trigonal GaAl2As3 in #156 by r²SCAN+rVV10 -> enthalpy of formation -0.55 eV per atom
hexagonal ZrZnTl in #194 by DFT (r2SCAN) -> density 10.05 g/cm3, cohesive energy 3.20 eV per atom, N(EF) 0.322 per eV per atom
monoclinic HgBeF4 in #14 by DFT (r2SCAN) -> enthalpy of formation -2.54 eV per atom
orthorhombic Mo2CoB2 in #71 by DFT (r2SCAN) -> V/N 10.1 A^3/atom
hexagonal CaAl3C2N (10-11) surface in #194 by DFT (r2SCAN) (remark: may be polar) -> surface energy per unit area 1.72 J/m2
tetragonal Bi2PdO4 (001) surface in #130 by DFT (r2SCAN) -> surface energy per unit area 0.50 J/m2
monoclinic Ni(NO3)2 (nickel nitrate) in #14 by r²SCAN+U+rVV10 -> calculated bandgap energy 3.30 eV
KSc2AsS2 in P-3m1 by r²SCAN+rVV10 -> rigidity modulus 42 GPa, Young's modulus 104 GPa
orthorhombic CsSc16N16 in #65 by DFT (r2SCAN) -> total magnetic moment per atom 0.00 μB/atom
RbY21Ni14Si14Cl14 in P-6 by r²SCAN+rVV10 -> calculated bandgap energy 0.00 eV
rhombohedral Al2Hf5N3 in #166 by DFT (r2SCAN) -> density 11.09 g/cm3, E_compound − E_competing phases 33 meV atom⁻¹, cohesive energy 6.65 eV per atom, N(EF) 0.34 per eV per atom
cubic LaIn3 in #221 by MS2 -> calculated bandgap energy 0.00 eV [measured: band gap 0 eV (a metal, no gap)]
tetragonal Nb3MoBS4 (100) surface in #140 by DFT (r2SCAN) -> vacuum work function 5.47 eV
xifengite (Fe5Si3) by DFT (r2SCAN) (remark: the magnetic order is undecided) -> maximum atomic magnetic moment μ_max 2.44 μ_B, net magnetization 0.00 T, magnitude of the spin polarisation of the Fermi-level density of states 0.00 %, energy of the lowest non-ferromagnetic order relative to the ferromagnetic state -11 meV per magnetic atom [measured: ordered moment 1.55 μB (Mn5Si3 type, for Fe, other of two inequivalent Fe sites), saturation magnetisation 0.75 T]
BaCuP in P213 by r²SCAN+rVV10 -> ⟨γ⟩_Wulff 0.80 J/m2, flatness of the equilibrium crystal shape 1, degree of elongation of the equilibrium particle shape 1, Wadell sphericity of the Wulff polyhedron 0.94, E_form (5 nm NP) -0.731 eV per atom
monoclinic K2Th2O5 in #12 by DFT (PBEsol) -> V/N 19.6 A^3/atom
tetragonal Ca3CdO4 in #139 by hybrid DFT (HSE06) -> n-type Fermi surface complexity factor Nv*K* from HSE06 1, HSE06 electron effective mass along the lightest direction 0.34 m₀, me* (HSE06, heaviest direction) 0.37 m₀, smallest HSE06 direct gap between the first and second conduction bands near the band edge 2.09 eV, assured n-type complexity factor calculated with the HSE06 hybrid functional 1, assured electron density-of-states effective mass (HSE06) 0.35 m₀
orthorhombic Ga3BO6 (101) surface in #62 by DFT (r2SCAN) -> surface energy per unit area 1.17 J/m2
AcNiZn in Pnma by DFT (r2SCAN) -> K0 57 GPa
monoclinic PdSeS in #14 by r²SCAN+rVV10 -> K0 48 GPa
triclinic MnSc14HfO24 in #2 by PBE0 -> calculated bandgap energy 4.74 eV
Ta5Au6C4 in P-3m1 by DFT (r2SCAN) -> V/N 14.4 A^3/atom
tetragonal Ca2BiBr in #141 by a search for surface states (r²SCAN+rVV10) (remark: a narrow gap among heavy atoms, without spin-orbit coupling) -> calculated energy range of the band gap covered by surface states 0.01 eV, calculated band gap narrowing due to occupied surface states 0.00 eV, calculated extent of unoccupied surface states into the band gap 0.01 eV
Cs16Ag7Bi8InBr48 in I4/m by HSEsol -> density 4.98 g/cm3